Simulation summary

Formula & Symmetry & Case & experiment & Functional & Remark & Result \\
\hline
4H-ZnS & P63mc & - & volume 19.81 Å³/atom (4-layer polytype, diffraction) & PBEsol & - & volume 19.2 Å³ per atom \\
Sn2Sb2Se5 & Cm & -2% uniaxial strain along [100] & - & LDA & - & volume 26.6 Å³ per atom \\
Cd4S2SeTe & Cm, No. 8 & - & - & Stillinger-Weber (force field) & - & bulk modulus 54 GPa \\
LuFe2O4 & R-3m & spins ferromagnetic & - & optB88-vdW & - & density of states within about 0.2 eV of the Fermi level 0.561 states/eV per atom; spin polarisation near the Fermi level -68.82 %; largest spin moment on one atom 3.808 μB \\
HfSnS4 & R-3m, No. 166 & - & - & PBEsol & - & density of states within about 0.2 eV of the Fermi level 0.513 states/eV per atom \\
KCuPbN2 & P-4m2, No. 115 & - & - & PBEsol & - & computed band gap 0.00 eV \\
Au6SnGe & Pmm2, No. 25 & biaxially strained by -0.8% in the (001) plane & - & PBEsol & - & lattice constant a 4.802 Å; lattice constant b 5.857 Å; lattice constant c 5.058 Å; density 16.03 g/cm³; mean distance to the nearest neighbour 2.883 Å; shortest distance from Sn to its first shell of neighbours 2.929 Å \\
LaNbO4 (lanthanum orthoniobate) & P-4m2, No. 115 & - & LaNbO4 (monoclinic fergusonite, C2/c): band gap 4.35 eV (powder, UV-vis diffuse reflectance) & GW (G0W0@PBE) & - & computed band gap 2.28 eV \\
Mg2HgIn2Pb & Pm, No. 6 & - & - & MACE-MPA-0 (machine-learned potential) & - & volume 25.4 Å³ per atom \\
Au2CuSn & P3m1, No. 156 & - & - & PBEsol & doubtful: it includes the strain energy of another functional's geometry & formation energy 0.15 eV per atom \\
YIn2AlN4 & Pm & - & - & PET-OMAD-S (machine-learned potential) & - & shear modulus (Hill average) 49.44 GPa; Young's modulus (Hill average) 132.4 GPa; Poisson's ratio (Hill average) 0.339; longitudinal speed of sound in a polycrystal 5.957 km/s; transverse speed of sound in a polycrystal 2.940 km/s; elastic Debye temperature 402.3 K \\
Fe5Ni & Cmmm & - & - & EAM (force field) & - & bulk modulus 194 GPa \\